First-principles data

CsRbRuCl₄Br₂ in #119 was studied in DFT-r2SCAN, where its mean atomic volume equals 30.5 Å³/atom.
Within DFT-HSE06, Ta4AlW5 in P4/mmm is found to have a mean atomic volume of 16.5 Å³/atom.
MoMnAs in #215 ([110] axis strained uniaxially by -0.75%) was studied in DFT-HSE06, where its mean atomic volume equals 14.9 Å³/atom.
Ga7N3As3Sb in Imm2 was studied in DFT-r2SCAN, where its mean atomic volume equals 18.0 Å³/atom.
Zr₂TiS₄Se₂ in #8 was studied in PET-MAD-S 1.6+D3(BJ) (machine-learned potential), where its mean atomic volume equals 22.4 Å³/atom.
Within DFT-r2SCAN, Cs2InF5 in P4/mmm is found to have a mean atomic volume of 23.5 Å³/atom.
Within rev-vdW-DF2, orpiment (As2S3) in P21/c (+1% biaxial strain in the (010) plane) is found to have a mean atomic volume of 23.0 Å³/atom. In the lab, unstrained As2S3 (P21/c) shows a volume of 23.14 Å³/atom (diffraction).
Within DFT-r2SCAN, Sn₃Sb in #122 is found to have a mean atomic volume of 28.0 Å³/atom.